Simulation summary

Na3P11 (No. 60) by r2SCAN => mean atomic volume 23.0 Å³/atom; vs observed: volume 22.77 Å³/atom (diffraction)
MgMn3Te4 (No. 43) by r2SCAN+rVV10 => max. atomic moment 4.39 μ_B, magnetization 0.00 T, min(E_non-FM) − EFM -115 meV per magnetic atom
Li3Al2(PO4)3 (No. 5) by r2SCAN => net spin moment 0.00 μ_B/atom
NiCoPt2O6 (No. 146) by r2SCAN+U => G-modulus 71 GPa, modulus of elasticity in tension 189 GPa
Rb2PtAs2 (No. 63) by HSE06 => mean atomic volume 30.4 Å³/atom
MnBeSb (No. 160) by r2SCAN => net spin moment 0.00 μ_B/atom
MgSnO3 (No. 155) by r2SCANh => computed minimum direct energy gap 4.11 eV, crystallographic density Dx 5.70 g/cc, energy above the convex hull of competing phases 24 meV atom⁻¹
MgTe2 (No. 14) by r2SCAN => E_form -0.70 eV per atom
K2InBi (No. 110) by r2SCAN => net spin moment 0.00 μ_B/atom
BaSrO2 (P63/mmc) by evGW0 => computed energy gap 5.04 eV
UBe2C2 (No. 164) by r2SCAN => mean atomic volume 10.3 Å³/atom
TaRe5B2 (No. 38), no spin by PBE => crystallographic density Dx 18.30 g/cc, cohesive energy 7.77 eV per atom, DOS at the Fermi level 0.49 per eV per atom
RaLa2CoO5 (No. 71) by r2SCAN+U => mean atomic volume 15.9 Å³/atom
KPbIO6 (No. 149) by r2SCAN+rVV10 => E_form -0.90 eV per atom
LaPt2Sn (No. 194) by PBE => E_form -0.93 eV per atom
AgPbAuO2 (No. 15) by r2SCAN+rVV10 => net spin moment 0.00 μ_B/atom
pyrochlore Lu2Hf2O7 (Fd-3m) by r2SCAN => mean atomic volume 12.7 Å³/atom
Na2Li2Si5O12 (I-4) by a learned potential, on a structure that the potential relaxed and DFT didn't => volume after relaxation with a machine-learning interatomic potential instead of DFT 11.99 Å³/atom, energy of formation ΔEf from a machine-learned interatomic potential at the geometry optimized with that potential rather than DFT -2.901 eV per atom, ML-potential decomposition energy (negative if stable, structure relaxed by the potential and not by DFT) 62 meV atom⁻¹
Si5O7Cl6 (C2) by r2SCAN => net spin moment 0.00 μ_B/atom
CdFe2S4 (No. 82) by r2SCAN+rVV10 => crystallographic density Dx 3.81 g/cc, energy above the convex hull of competing phases 58 meV atom⁻¹, cohesive energy 3.92 eV per atom
NaLiTe (No. 194) by r2SCAN => bulk modulus B 23 GPa
SrMgHf2O6 (No. 146) by PBE0 => mean atomic volume 12.7 Å³/atom
SrCa2SnS4 (Cm) by r2SCAN => E_form -1.94 eV per atom
KYTe2 (R-3m) by r2SCAN+rVV10 => crystallographic density Dx 4.55 g/cc, energy above the convex hull of competing phases -161 meV atom⁻¹, cohesive energy 4.23 eV per atom
KNaNi2O4 (No. 8) by r2SCAN+U => mean atomic volume 10.8 Å³/atom
Ni7Be3Zn2 (No. 123) by r2SCAN => energy above the convex hull of competing phases 22 meV atom⁻¹, DOS at the Fermi level 0.48 per eV per atom
CsRbNaP (F-43m) by r2SCAN+rVV10 => E_form -0.31 eV per atom
InSnCl3 (No. 33) by HSEsol => computed energy gap 3.27 eV
K3BiO4 (No. 2) by PBE => computed energy gap 1.22 eV
LiSrInP2 (I-4m2) by HSE06 => computed energy gap 1.34 eV
As3PS3 (No. 62) by r2SCAN+D4 => net spin moment 0.00 μ_B/atom
Rb2Mn3S4 (No. 72) by PBE => crystallographic density Dx 3.54 g/cc, energy above the convex hull of competing phases -103 meV atom⁻¹, cohesive energy 3.77 eV per atom; vs observed: density 3.37 g/cm³ (orthorhombic, Cs2Mn3S4 type, single crystal, pycnometry)